According to PET-OMat-S (machine-learned potential), AgCu2Al (F-43m) has a shear modulus (VRH average) of 24.89 GPa, a polycrystalline Young's modulus (Hill) of 69.70 GPa, an elastic stiffness c11 of 119.9 GPa, an elastic stiffness c12 of 114.6 GPa, an elastic stiffness c44 of 70.84 GPa and a ν_VRH of 0.400.

According to GGA-PBE, K3Ca3CoSb4 (P63mc) has an atomic volume of 33.4 Å³ per atom.

According to GFN1-xTB (tight binding), PbSi5C6 (P3m1) ((10-10) biaxial strain, ε = +0.8%) has an atomic volume of 12.3 Å³ per atom.

At the MACE-MPA-0 (machine-learned potential) level, NiGeC (F-43m) (remark: doubtful: the cell is unstable against strain in DFT) shows an elastic stiffness c11 of 96.30 GPa, an elastic stiffness c12 of 147.9 GPa and an elastic stiffness c44 of -1380 GPa.

At the GGA-PBEsol level, Cd4As2S (P3m1) shows an a-axis lattice constant of 4.453 Å, a length of lattice vector c of 11.66 Å, a density of 5.237 g/cm³, an average nearest-neighbor distance of 2.519 Å, a shortest center-to-vertex distance in the As coordination polyhedron of 2.466 Å and a maximum distance from As to its first-shell neighbors of 2.902 Å.

According to PET-OMAD-S (machine-learned potential), WMoGe2Si2 (Amm2) (+1% biaxial strain in the (001) plane) has an elastic strain energy of 3.685 meV per atom and an average of the two in-plane principal stresses (tension taken as positive) of 4.109 GPa.

At the RPBE+U level, HfZrTi2O8 (I-4m2) shows a computed band gap Eg of 3.56 eV.

At the GGA-PBEsol level, TaSnS2 (P6_3/mmc) shows an atomic volume of 20.4 Å³ per atom. In experiments on it, the volume is 20.49 Å³/atom (diffraction).

According to SevenNet-0 (machine-learned potential), TiCrCo2Sb2 (R3m) (uniaxial strain ε = +0.5% along [11-20]) has an elastic strain energy of 0.111 meV per atom and a stress along the uniaxial loading direction (positive for tension) of 0.430 GPa.

According to LDA, ZrSn2GeO8 (Cmm2) has a computed band gap Eg of 2.15 eV.

At the GGA-PBE level, rocksalt CsF (Fm-3m) shows an a-axis lattice constant of 6.113 Å, a density of 4.418 g/cm³ and an average nearest-neighbor distance of 3.056 Å. Experimentally, it has a = 6.02 Å (NaCl structure, 293 K) and a density of 4.64 g/cm³ (single crystal).

At the PET-OMat-S (machine-learned potential) level, Co2Ni (Cm) shows a lowest ω_opt(Γ) (< 0 if imaginary) of 150.5 cm-1.

According to LDA, chalcopyrite CdSnP2 (I-42d) has an atomic volume of 24.4 Å³ per atom.

At the optB88-vdW level, CdIn2GeO6 (P-6m2) shows a mean density of states in a window of roughly ±0.2 eV centred on EF of 0.082 states/eV per atom.

At the vdW-DF-cx level, 3C-SiC (F-43m) (+1% uniaxial strain along [110]) shows a harmonic mean of the directional hole effective masses of 0.503 m₀, an elastic strain energy of 1.483 meV per atom and a stress along the uniaxial loading direction (positive for tension) of 4.429 GPa. Measurements on unstrained SiC (3C, F-43m) find a hole mass of 0.45 m_e.

At the GGA-PBE level, CuNi3Sn2Bi (Cm) (+2% [001] uniaxial strain, lateral dimensions fixed) shows a computed band gap Eg of 0.00 eV.

At the GGA-PBE level, Mg2Cd2Zn3Se7 (R3m) shows an atomic volume of 26.3 Å³ per atom.

At the PET-OMat-S (machine-learned potential) level, ScCd2NbO6 (P4/mmm) shows a lowest ω_opt(Γ) (< 0 if imaginary) of -223.6 cm-1.

At the PET-MAD-S 1.6 (machine-learned potential) level, ordered Cs0.5Li0.5NbSe3 (R32) shows a formation energy from the elements of -0.85 eV/atom.

At the r²SCAN level, Ni3Pd (Fm-3m) (at 8 GPa) shows a mean density of states in a window of roughly ±0.2 eV centred on EF of 0.990 states/eV per atom, a mean Fermi velocity ⟨vF⟩ of 3.555 10⁵ m/s, a spin polarisation of the electronic states near the Fermi level of -73.43 % and a highest spin moment of any atom of 0.769 μB.

At the EAM (force field) level, Fe2CoNi5 (P4/mmm) shows a shear modulus (VRH average) of 67.31 GPa, a polycrystalline Young's modulus (Hill) of 177.1 GPa, an elastic stiffness c11 of 285.4 GPa, an elastic stiffness c12 of 56.39 GPa, an elastic stiffness c13 of 139.0 GPa and an elastic stiffness c33 of 199.3 GPa.

According to PBEsol+D3(BJ), ordered Li3OCl0.5Br0.5 (P4/mmm) (uniaxial strain ε = +2.4% along [001]) (remark: without LO-TO splitting) has a highest Γ-point phonon frequency of 616 cm-1.

At the r2SCAN+rVV10 level, TiGe3O8 (C2/m) ((010) biaxial strain, ε = +2%) shows a harmonic mean of the directional hole effective masses of 1.544 m₀.

At the MACE-MPA-0 (machine-learned potential) level, Sr2HfZrO6 (Amm2) shows a lowest ω_opt(Γ) (< 0 if imaginary) of 18.83 cm-1.

At the GGA-PBEsol level, ordered MgS0.5Se0.25Te0.25 (Imma) (ordered Imma structure with 62% unlike-atom pairs) shows a formation energy from the elements of -1.20 eV/atom.

According to GGA-PBEsol, ordered Hf0.25Zr0.75O2 (I-42m) (uniaxial strain ε = +1.5% along [110]) has a computed band gap Eg of 4.03 eV.

At the HSE06@PBE level, an ultrathin sheet of ordered GaSe0.5S0.5 shows a computed band gap Eg of 3.17 eV.

According to GGA-PBEsol, Ge5Si3 (P3m1) (+3.6% uniaxial strain along [1-100], other dimensions held) has an average nearest-neighbor distance of 2.419 Å, a shortest center-to-vertex distance in the Ge coordination polyhedron of 2.402 Å and a maximum distance from Ge to its first-shell neighbors of 2.485 Å.

At the GGA-PBEsol level, Ba2Cu3O4Cl2 (I4/mmm) (remark: doubtful: it includes the strain energy of another functional's geometry) shows a formation energy from the elements of -1.56 eV/atom.

At the GGA-PBE level, FePtNi2 (C2/m) shows an atomic volume of 12.6 Å³ per atom.

At the AM05+SOC level, cubic InN shows an atomic volume of 15.5 Å³ per atom. In experiments on InN (P63mc), the volume is 15.39 Å³/atom (diffraction).

According to LDA, SrAgAs (P6_3/mmc) (uniaxial strain ε = +1.2% along [1-100]) has a lowest ω_opt(Γ) (< 0 if imaginary) of 44.82 cm-1.